DFT results

Within r2SCAN, an antimony-on-platinum substitution in damiaoite (In2Pt) (substituted fraction x = 1/8) is found to have a lattice parameter along the a axis of 6.490 Å, a ⟨d_NN⟩ (dopant site, 8-fold coordination) of 3.042 Å and a change in cell volume per atom of 3.724 %.
tetragonal Au4Pd2Ba (I4/mmm, No. 139) was studied in r2SCAN, where its lattice parameter along the a axis equals 7.115 Å and its unit cell dimension c equals 5.534 Å.
Within r2SCAN, a lead-on-strontium substitution in rhombohedral SrBaNCl (R3m, No. 160) (substituted fraction x = 1/7) is found to have a lattice parameter along the a axis of 3.962 Å, a unit cell dimension c of 22.30 Å, a ⟨d_NN⟩ (dopant site, 3-fold coordination) of 2.497 Å and a change in cell volume per atom of -0.058 %.
Within r2SCAN, AlB2-type WB2 (P6/mmm) is found to have a lattice parameter along the a axis of 3.008 Å, a unit cell dimension c of 3.356 Å, a calculated density of 12.97 g/cm3, an average nearest-neighbor distance of 1.963 Å and a mean separation ⟨d⟩ between tungsten and its 12 closest neighbors of 2.415 Å. When it is measured, a = 3.02, c = 3.05 Å (diffraction). When WB2 (phase not stated) is measured, the density is 13 g/cm³.
An aluminum-on-silicon substitution (7-fold site) in rhombohedral AuPd2Si4 (R-3m, No. 166) (substituted fraction x = 1/28) was studied in r2SCAN, where its lattice parameter along the a axis equals 3.887 Å, its unit cell dimension c equals 26.29 Å, its ⟨d_NN⟩ (dopant site, 7-fold coordination) equals 2.597 Å and its change in cell volume per atom equals 0.148 %.
cubic ZrHf3N (Pm-3m, No. 221) was studied in r2SCAN, where its lattice parameter along the a axis equals 4.510 Å, its calculated density equals 11.60 g/cm3, its average nearest-neighbor distance equals 2.442 Å and its mean separation ⟨d⟩ between zirconium and its 12 closest neighbors equals 3.189 Å.
Within PBEsol, a (10-10) surface slab of Zr6CO2 (around 15 Å in thickness, indices relative to the ordered structure's axes) is found to have a lattice parameter along the a axis of 5.185 Å, a lattice constant b of 5.626 Å, an average nearest-neighbor distance of 2.228 Å and a thickness between the outermost atoms of 12.73 Å.
Within r2SCAN, a selenium-on-bismuth substitution in tetragonal Ba4PBiO (I4mm, No. 107) (substituted fraction x = 1/5) is found to have a lattice parameter along the a axis of 5.158 Å, a unit cell dimension c of 18.21 Å, a ⟨d_NN⟩ (dopant site, 9-fold coordination) of 3.698 Å and a change in cell volume per atom of -1.667 %.
Within r2SCAN, hexagonal InZnCa (P-62m, No. 189) is found to have a lattice parameter along the a axis of 7.333 Å, a unit cell dimension c of 4.621 Å, a calculated density of 5.100 g/cm3, an average nearest-neighbor distance of 2.975 Å and a shortest interatomic distance of 2.876 Å.
Pb3Sn2S4Se (I4mm) was studied in HSE06, where its lattice parameter along the a axis equals 4.207 Å, its unit cell dimension c equals 30.13 Å, its calculated density equals 6.640 g/cm3, its average nearest-neighbor distance equals 2.797 Å and its shortest interatomic distance equals 2.667 Å.
Within PBEsol, Br substituting for F (2-fold site) in YbF3 (Pnma) (1 in 24) (remark: doubtful) is found to have a lattice parameter along the a axis of 6.190 Å, a lattice constant b of 6.774 Å and a unit cell dimension c of 4.753 Å.
A (001) surface slab of WV (~9 Å thick ({110} of the parent cubic lattice)) was studied in PBEsol, where its lattice parameter along the a axis equals 3.064 Å, its lattice constant b equals 4.297 Å, its average nearest-neighbor distance equals 2.590 Å and its thickness between the outermost atoms equals 6.385 Å.
A scandium-on-tin substitution in ilmenite-type SnCaO3 (substituted fraction x = 1/8) was studied in r2SCAN, where its lattice parameter along the a axis equals 5.510 Å, its unit cell dimension c equals 15.28 Å, its ⟨d_NN⟩ (dopant site, 6-fold coordination) equals 2.131 Å and its change in cell volume per atom equals 0.107 %.
A selenium-on-sulfur substitution (site 2 of 7) in trigonal Sn3TiS7Te (P3m1, No. 156) (substituted fraction x = 1/21) was studied in r2SCAN+D3(BJ), where its lattice parameter along the a axis equals 3.654 Å, its unit cell dimension c equals 24.23 Å, its ⟨d_NN⟩ (dopant site, 3-fold coordination) equals 2.672 Å and its change in cell volume per atom equals 0.729 %.
Within r2SCAN+D3(BJ), a scandium-on-tin substitution in 2H-SnS2 (P-3m1, No. 164) (substituted fraction x = 1/9) is found to have a lattice parameter along the a axis of 3.681 Å, a unit cell dimension c of 5.736 Å, a ⟨d_NN⟩ (dopant site, 6-fold coordination) of 2.589 Å and a change in cell volume per atom of -2.518 %.
Within r2SCAN, rhombohedral TiZnF6 (R-3, No. 148) is found to have a lattice parameter along the a axis of 5.147 Å and a unit cell dimension c of 13.52 Å.
Within HSE06, an iridium-on-zirconium substitution in t-ZrO2 (substituted fraction x = 1/16) is found to have a lattice parameter along the a axis of 3.591 Å, a unit cell dimension c of 5.228 Å, a ⟨d_NN⟩ (dopant site, 4-fold coordination) of 1.987 Å and a change in cell volume per atom of 0.696 %.
orthorhombic GaK (Pnma, No. 62) was studied in r2SCAN, where its lattice parameter along the a axis equals 10.03 Å, its lattice constant b equals 4.466 Å and its unit cell dimension c equals 6.410 Å.
Within r2SCAN, a platinum-on-titanium substitution (8-fold site) in hexagonal Ti5Ge3 (P6_3/mcm, No. 193) (substituted fraction x = 1/20) is found to have a lattice parameter along the a axis of 7.542 Å, a unit cell dimension c of 5.198 Å, a ⟨d_NN⟩ (dopant site, 8-fold coordination) of 2.675 Å and a change in cell volume per atom of -0.141 %.
trigonal PtScY (P31m, No. 157) was studied in r2SCAN, where its lattice parameter along the a axis equals 7.093 Å and its unit cell dimension c equals 4.666 Å.
Within r2SCAN, an antimony-on-bismuth substitution (site 2 of 2) in rhombohedral Bi2FeMgO6 (R3, No. 146) (substituted fraction x = 1/8) is found to have a lattice parameter along the a axis of 5.521 Å, a unit cell dimension c of 13.92 Å, a ⟨d_NN⟩ (dopant site, 6-fold coordination) of 2.037 Å and a change in cell volume per atom of 0.134 %.
Within r2SCAN, P substituting for Se (next to 6 Pb) in Pb3SnS2Se2 (Pmm2) (1 in 8) is found to have a lattice parameter along the a axis of 4.263 Å, a lattice constant b of 6.016 Å, a unit cell dimension c of 8.511 Å, a ⟨d_NN⟩ (dopant site, 6-fold coordination) of 2.922 Å and a change in cell volume per atom of -1.781 %.
rhombohedral Y8SiTe3Se3 (R-3m, No. 166) was studied in r2SCAN, where its lattice parameter along the a axis equals 8.311 Å and its unit cell dimension c equals 20.97 Å.
A tin-on-bismuth substitution in tetragonal MoBi2O6 (P4_2/mnm, No. 136) (Sn doping level: 12.5%) was studied in r2SCAN, where its lattice parameter along the a axis equals 4.982 Å, its unit cell dimension c equals 10.31 Å, its ⟨d_NN⟩ (dopant site, 6-fold coordination) equals 2.112 Å and its change in cell volume per atom equals -1.745 %.
Within HSE06, monoclinic In2Sc4YN7 (C2/m, No. 12) is found to have a lattice parameter along the a axis of 10.66 Å, a lattice constant b of 3.256 Å, a unit cell dimension c of 9.819 Å and a conventional unit cell angle β of 95.86 degrees.
A silicon-on-rhodium substitution in cubic Rh3Nb (Pm-3m, No. 221) (Si doping level: 8.33%) was studied in PBEsol, where its lattice parameter along the a axis equals 3.843 Å, its ⟨d_NN⟩ (dopant site, 12-fold coordination) equals 2.715 Å and its change in cell volume per atom equals -0.229 %.
Mg12In3Ga (P4/mmm) was studied in r2SCAN, where its lattice parameter along the a axis equals 4.444 Å and its unit cell dimension c equals 17.62 Å.
A germanium-on-aluminum substitution (5-fold site) in tetragonal Al3ZnBa (I4mm, No. 107) (substituted fraction x = 1/15) was studied in r2SCAN, where its lattice parameter along the a axis equals 4.443 Å, its unit cell dimension c equals 11.43 Å, its ⟨d_NN⟩ (dopant site, 5-fold coordination) equals 2.716 Å and its change in cell volume per atom equals -0.652 %.
A silver-on-ruthenium substitution (site 2 of 3) in rhombohedral Ru3Mn3V2 (R3m, No. 160) (substituted fraction x = 1/12) was studied in r2SCAN (remark: doubtful), where its lattice parameter along the a axis equals 4.256 Å, its unit cell dimension c equals 20.88 Å, its ⟨d_NN⟩ (dopant site, 14-fold coordination) equals 2.817 Å and its change in cell volume per atom equals 1.272 %.
orthorhombic HgCu2SiSe4 (Pmn2_1, No. 31) was studied in r2SCAN, where its lattice parameter along the a axis equals 8.035 Å, its lattice constant b equals 6.809 Å and its unit cell dimension c equals 6.588 Å.
Within r2SCAN, tetragonal IrCs2ClBr5 (I4mm, No. 107) is found to have a lattice parameter along the a axis of 7.467 Å and a unit cell dimension c of 10.93 Å.
Within r2SCAN, a bismuth-on-copper substitution in orthorhombic CuBa2O3 (Immm, No. 71) (substituted fraction x = 1/5) is found to have a lattice parameter along the a axis of 3.779 Å, a lattice constant b of 4.324 Å, a unit cell dimension c of 13.07 Å, a ⟨d_NN⟩ (dopant site, 4-fold coordination) of 2.201 Å and a change in cell volume per atom of 4.580 %.